DFT results

TeAsCl in P6₃mc; TASK; calculated smallest direct gap 1.823 eV
LaLuCu2O2Se2 in P4mm; TASK; calculated smallest direct gap 2.138 eV
GaVO4 in Fd-3m; DD-RSH-CAM; calculated smallest direct gap 6.230 eV
BeHgZnS3 in Imm2, -1.5% biaxial strain in the (100) plane; WC; calculated smallest direct gap 1.204 eV
SiO₂ in I4̄2d, +2% uniaxial strain along [110]; r2SCAN; calculated smallest direct gap 6.475 eV [expt.: unstrained SiO2 (P42/mnm): optical gap = 8.75 eV (single crystal, 290 K, optical absorption threshold)]
SnGeSi4 in P3m1, at 2 GPa; r2SCAN; calculated smallest direct gap 0.587 eV
Ag₂MgGeSe₂Te₂ in C2; HSE06; calculated smallest direct gap 1.004 eV; hole mass (harmonic mean over directions) 0.304 m_e
CdBeZn₂S₄ in P3m1, +4.5% shear strain between [1-100] and [0001]; HSE06; calculated smallest direct gap 2.929 eV